Computed values

MgZn3Sb4 (P21), temperature: 600, bands: hse06, carriers: holes, doping: 19 / phonons at Γ and the response to a field (r²SCAN+rVV10) / static permittivity, as AMSET was given it: 25.1 / polar phonon's effective energy: 17 meV
Re4Co3Ru (P-6m2) / r2SCAN / calculated band gap: 0.00 eV
BeV2O4 (P21/c) / r²SCAN+U / net moment: 0.57 μB per atom
ScAl18N17 (P3m1) / r²SCAN, from the optical spectrum / plasma energy of the free electrons: 2.50 eV
dibarium silicate (I-43d) / r²SCAN0, of the electrons alone, at long wavelengths / birefringence: 0.000 / refractive index: 1.764 [experiment: Ba2SiO4 (Pnma): refractive index 1.81 (at 589 nm, least principal value)]
Heusler LiAg2Sn, (111) facet / r2SCAN / surface energy: 0.72 J/m²
Li2TiS3 (C2/c) / r2SCAN (remark: without LO-TO splitting) / top optical phonon: 410 cm⁻¹
CaLa3Rh8 (R3m), (01-12) facet / r2SCAN / surface energy: 1.54 J/m²
MgZnS2 (R3m) / r2SCAN / shear modulus: 26 GPa / Young's modulus: 70 GPa
karrooite (MgTi2O5) (Cmcm) / r2SCAN / shear modulus: 79.3 GPa / Young's modulus: 207 GPa [experiment: Young's modulus 250 GPa (298 K)]
SiB4Se4 (I-4), (110) facet / r2SCAN / ionization potential: 5.35 eV
SrLaAlTiO6 (F-43m), (110) facet / r2SCAN / surface energy: 1.47 J/m²
aluminum orthoarsenate (I41md), temperature: 300, grain: 20, mass of: As, mass: 27.0 / Boltzmann equation in r²SCAN, with As's mass set to 27 / share of the lattice thermal conductivity that is tunnelling between modes at 300 K by the Boltzmann equation in r2SCAN, with one element's mass changed: 1.98 % / share of the heat-carrying phonons' scattering that is by four-phonon collisions at 300 K by the Boltzmann equation in r2SCAN, with one element's mass changed: 2.6 % / free path beyond which half of the heat is carried at 300 K by the Boltzmann equation in r2SCAN, with one element's mass changed: 52.2 nm / lattice thermal conductivity along a at 300 K by the Boltzmann equation in r2SCAN, with one element's mass changed: 35.55 W/(m K) / lattice thermal conductivity along b at 300 K by the Boltzmann equation in r2SCAN, with one element's mass changed: 35.55 W/(m K) / lattice thermal conductivity along c at 300 K by the Boltzmann equation in r2SCAN, with one element's mass changed: 46.91 W/(m K)
Ni3BeZn2 (P-3m1) / r2SCAN (remark: the magnetic order is undecided) / net moment: 0.08 μB per atom
Li3N (Pm-3m) / r2SCAN / volume: 14.7 Å³ per atom [experiment: Li3N (P6/mmm): volume 11.36 Å³/atom (diffraction)]
ScNiGa2 (Cmcm) / r2SCAN / volume: 15.3 Å³ per atom [experiment: volume 15.59 Å³/atom (diffraction)]